Computed values

Compound & Symmetry & Case & Functional & Result & expt. \\
\hline
TiS3 & P21/m, #11 & temperature: 300 & HSE06+D3 & lattice thermal conductivity along c at 300 K by the Boltzmann equation in HSE06 2.46 W/(m K) & thermal conductivity 3.5 W/(m K) (polycrystal, 95% dense, laser flash diffusivity from 323 K) \\
AgHg2InTe4 & I-42m, #121 & temperature: 300 & HSE & lattice thermal conductivity along c at 300 K by the Boltzmann equation in HSE06 1.24 W/(m K) & - \\
TiGeO4 & Cmmm, #65 & temperature: 300 & HSE & lattice thermal conductivity along c at 300 K by the Boltzmann equation in HSE06 26.87 W/(m K) & - \\
AgMg2InS4 & Pmn21 & temperature: 300 & HSE & lattice thermal conductivity along c at 300 K by the Boltzmann equation in HSE06 2.87 W/(m K) & - \\
MgZr(BO3)2 & R-3, #148 & temperature: 300 & HSE & lattice thermal conductivity along c at 300 K by the Boltzmann equation in HSE06 7.03 W/(m K) & - \\
CuZn3InS5 & C2221, #20 & temperature: 300, grain: 20 & HSE & lattice thermal conductivity along c at 300 K by the Boltzmann equation in HSE06 13.67 W/(m K) & - \\
Ag2CdSnTe3S & P1, #1 & temperature: 300 & HSE & lattice thermal conductivity along c at 300 K by the Boltzmann equation in HSE06 0.96 W/(m K); rise in the lattice thermal conductivity in HSE06 at 300 K with one isotope of each element 0.47 % & - \\
InAlN2 & I-42d, #122 & temperature: 300 & HSE & lattice thermal conductivity along c at 300 K by the Boltzmann equation in HSE06 54.48 W/(m K) & - \\
Ba3Co(CN)3 & P63/m, #176 & temperature: 300 & HSE & lattice thermal conductivity along c at 300 K by the Boltzmann equation in HSE06 3.41 W/(m K) & - \\
CaSiO3 & C2/c, #15 & temperature: 300 & HSE & lattice thermal conductivity along c at 300 K by the Boltzmann equation in HSE06 6.02 W/(m K) & CaSiO3 (wollastonite, P-1): thermal conductivity 2.5 W/(m K) \\